Crystal; Symmetry; Case; Theory; Result; experimental value
PbHgO2; R-3m; -; HSE06 hybrid DFT; computed minimum direct band gap 2.78 eV; -
Pb2IF3; P4/nmm; -; r2SCAN+rVV10; "ρ 7.63 g/cm^3; energy relative to competing phases 12 meV/atom; cohesive energy Ec 3.85 eV atom⁻¹"; -
Ca5Sb2O2; P4/mmm; carriers: both; a calculation of masses (PBEsol's bands fitted to HSE06's, with spin-orbit coupling only for holes); "valence band complexity factor Nv*K* from HSE06 1.1; assured valence-band Fermi surface complexity factor Nv*K* from HSE06 1.1; min[E_VB1(k) − E_VB2(k)] for the top two valence bands near the VBM (HSE06) 0.07 eV"; -
CaAu; Pm-3m; -; r2SCAN meta-GGA; "width of the photon-energy interval showing hyperbolic behaviour 0.00 eV; CIELAB chroma 21; L* colour parameter 70; a* value 20; yellowness (b*) -8; minimum plasma energy over polarizations 6.98 eV"; -
CsSbO2; C2/c; -; r2SCAN+rVV10; "Vzz(Sb) -37.66 10²¹ V/m²; Sb quadrupolar asymmetry parameter ηQ 0.55; ¹²¹Sb NQR frequency ν2 (±3/2 ↔ ±5/2) 140.89 MHz"; -
rubidium hexachloroplatinate(IV) (Rb2PtCl6); Fm-3m; -; r2SCAN+rVV10; "ρ 4.06 g/cm^3; energy relative to competing phases -184 meV/atom; cohesive energy Ec 3.29 eV atom⁻¹"; density = 3.94 g/cm³ (290.65 K)
CdBrF; R-3m; -; r2SCAN+D4; total magnetic moment per atom 0.00 μB per atom; -
Hg2NbS2; Cmc21; -; r2SCAN+rVV10; "solar absorptivity of a planar surface 55 %; plasmonic quality factor −ε1/ε2 at 633 nm 0.00; R(633 nm) 43 %"; -
rutile MgF2; P42/mnm; -; r2SCAN meta-GGA; "ρ 3.18 g/cm^3; energy relative to competing phases -3803 meV/atom; cohesive energy Ec 4.99 eV atom⁻¹"; density = 3.1 g/cm³ (sellaite), cohesive energy = 1471 kJ/mol (atomization energy of the solid, per formula unit)
PbBOF3; P21; -; r2SCAN meta-GGA; "clamped-ion dielectric permittivity ε(∞) 3.12; wavenumber of the lowest optical phonon at the Γ point 30 cm⁻¹; frequency of the highest optical mode at the Γ point (LO–TO splitting included) 1255 cm⁻¹; average polar-mode frequency ⟨ω⟩ 38 cm⁻¹"; -
Na2Sn2O3; P1; -; r2SCAN meta-GGA; low-frequency dielectric constant 10.0; -
Pb2WO5; Cc; -; at 0 K, r2SCAN; "maximum clamped Pockels coefficient r^S 12.54 pm/V; largest product of refractive index cubed and clamped Pockels coefficient 208.6 pm/V; best-direction ratio of clamped n³r to the dielectric constant along the field 3.36 pm/V"; -
CsCl-type MgRh; Pm-3m; -; DFT (PBEsol); V/N 14.7 Å³ per atom; volume = 14.88 Å³/atom (diffraction)
ScPtH3; Cmcm; -; r2SCAN meta-GGA; total magnetic moment per atom 0.00 μB per atom; -
Mo2Se3S; P3m1; -; HSE06 hybrid DFT; computed E_gap 1.22 eV; -
LiBe2GaS4; I-4; -; r2SCAN, of the electrons alone; "index of refraction 2.218; double refraction 0.028"; -
Na3NbSbO2(PO4)3; Cc; -; r2SCAN meta-GGA; formation energy -2.35 eV atom⁻¹; -
Li2ZrTeO6; R3; -; r2SCAN+rVV10; "ρ 5.14 g/cm^3; energy relative to competing phases -5 meV/atom; cohesive energy Ec 5.24 eV atom⁻¹"; -
Lu2CdIn4Sn; I4/mmm; -; r2SCAN+rVV10, from the optical spectrum; plasma frequency ωp of the free electrons 5.49 eV; -
lead(II) bromide (PbBr2); Pnnm; -; r2SCAN meta-GGA; formation energy -1.05 eV atom⁻¹; PbBr2 (Pnma): formation enthalpy = -66.3 kcal/mol (298 K)
CuGaS2; Cm; -; HSE06 hybrid DFT; V/N 19.0 Å³ per atom; CuGaS2 (I-42d): volume = 18.75 Å³/atom (diffraction)
CsGa2Ge3SiTe2; Amm2; -; r2SCAN meta-GGA; total magnetic moment per atom 0.00 μB per atom; -
SrNi3Ge2; P63/mmc; -; a sum over the Fermi surface (r2SCAN on LDA's structure, without spin-orbit coupling); "(ρλ)_max (worst axis) 107.1 10⁻¹⁶ Ω m²; transport spin polarization (negative if minority spins dominate) 0.0 %"; -
MgHgIn; I4mm; -; r2SCAN meta-GGA; V/N 23.1 Å³ per atom; -